Compound  Symmetry  Case  Functional  Remark  Result  experiment
(110)-oriented rock-salt HfC surface  Fm-3m, no. 225  9.7 Å film  DFT (PBE)  -  calculated band gap 0.00 eV  -
trigonal HfTi2N3  P-3m1, no. 164  neutral missing Ti atom (VTi) (site 3 of 3), 48-atom cell, from the pure elements  PET-OMAD-S (machine-learned potential)  -  formation energy 3.76 eV  -
(11-20)-oriented rhombohedral HgSnCO surface  R3m, no. 160  14.5 Å film  DFT (PBE)  -  surface energy 0.94 J/m2  -
rhombohedral Fe2O3  R-3c, no. 167  -  DFT (PBEsol)  -  formation energy -1.32 eV/atom  Fe2O3 (hematite, R-3c): formation enthalpy = -196.8 kcal/mol, or -1.707 eV/atom (298 K)
(001)-oriented epsilon-FeSi-type NiSi surface  -  11.2 Å film  WC  -  work function 4.67 eV  NiSi (Pnma): work function = 4.82 eV
MoReS3Se  Pm  sheet, 1 layer  PBE+D3(BJ)  -  density of states within about 0.2 eV of the Fermi level 0.509 states/eV per atom  -
triclinic Te2Se  P1, no. 1  -  DFT (PBE)  -  volume 31.6 Å³/atom  -
orthorhombic MnCoPd2  Pmmm, no. 47  -  MACE-MPA-0 (machine-learned potential)  -  lowest optical phonon at the zone centre (negative if imaginary) 105.3 cm⁻¹  -
(001)-oriented β-GaAlO3 surface  -  22.2 Å film  HSE06@PBE  -  calculated band gap 3.75 eV  GaAlO3 (alloy, R-3c): band gap = 6.45 eV (film, XPS energy-loss onset)
α-PbF2  Pnma  -  DFT (PBEsol)  -  volume 15.7 Å³/atom  volume = 16.01 Å³/atom (diffraction)
rutile HfO2  P42/mnm  (100) surface, 9.6 Å film  DFT (LDA)  -  calculated band gap 4.16 eV  bulk HfO2 (amorphous): band gap = 5.7 eV (electron energy loss spectroscopy)
Au3Bi  Pmmn  -  PBE+D4  -  density of states within about 0.2 eV of the Fermi level 0.441 states/eV per atom  -
SC16 GaAs  -  Te on the As site (TeAs), 12.5% Te  DFT (LDA)  -  lattice constant a 6.987 Å; mean distance from the doped site to its 4 nearest neighbours 2.701 Å; change in volume per atom 4.317 %  -
tetragonal ordered Cs0.25K0.25Rb0.5I0.5Br0.5  I-4m2, no. 119  -  PET-OMat-S+D3(BJ) (machine-learned potential)  -  volume 46.5 Å³/atom  -
In2Al3As4Sb  R3m  -  DFT (PBE)  -  formation energy -0.30 eV/atom  -
rhombohedral ordered Sn0.25Si0.75  R3m, no. 160  Ga on the Si site (GaSi) (next to 3 Si and 1 Sn), under +3% of biaxial strain in the (0001) plane ({111} on the underlying cubic axes), 1 in 21  MACE-MPA-0 (machine-learned potential)  -  substitution energy -0.09 eV  -
monoclinic ordered Cd0.2Hg0.4Zn0.4Te  Cm, no. 8  -  DFT (PBE)  -  electron effective mass 0.05 m_e  -
(110)-oriented bcc Ta surface  -  13.9 Å film  MS2  doubtful: it includes the strain energy of another functional's geometry  surface energy 2.67 J/m2  Ta (Im-3m): mean surface energy = 2.5 J/m² (at the melting point)
rock-salt HfN  Fm-3m, no. 225  -  optB88-vdW  -  density of states within about 0.4 eV of the Fermi level 0.310 states/eV per atom; highest zone-centre vibration of the computed cell 473.7 cm⁻¹  -
Bi2Te3-type In2Te3  -  -  DFT (PBE)  -  volume 31.6 Å³/atom  In2Te3 (F-43m): volume = 35.18 Å³/atom (diffraction)
monoclinic BiSbSeTe2  Pm, no. 6  -  PBE+D3(BJ)  -  volume 30.6 Å³/atom  -
(010)-oriented orthorhombic ordered Ge0.5Si0.5O2 surface  Cmmm, no. 65  12.3 Å film  DFT (PBEsol)  -  surface energy 1.10 J/m2  -
ordered YCI0.25Br0.75  -  sheet  PET-MAD-S 1.6 (machine-learned potential)  -  formation energy -1.33 eV/atom  -
tetragonal PdS  -  neutral missing Pd atom (VPd) (site 2 of 3), 32-atom cell, Pd-rich  PET-MAD-S 1.6 (machine-learned potential)  -  formation energy 2.40 eV  -